Task: estimate the r²SCANh result for Bi12GeO20 (I23, no. 197).
Answer: computed band gap 3.65 eV
In experiments on it, the band gap is 3.25 eV (photoconductivity).

Task: estimate the rev-vdW-DF2 result for CsSbS2 (P21/c, no. 14).
Answer: a 7.557 Å, lattice parameter b 9.747 Å, lattice constant c 7.169 Å and beta 102.38 degrees
When it is measured, a = 7.715, c = 7.059 Å (structure determination, on the paper's own axes).

Q: What does HSE06 give for Cs4Ge(P2Se6)2 (Pca21, no. 29) (remark: it relaxed far from the starting structure)?
A: The atomic volume is 36.0 Å^3/atom.
Experiment gives it a volume of 32.01 Å³/atom (293 K, diffraction).

Task: estimate the PBE0 result for perovskite NaMnF3.
Answer: c33 95.6 GPa, c44 23.1 GPa and c66 27.2 GPa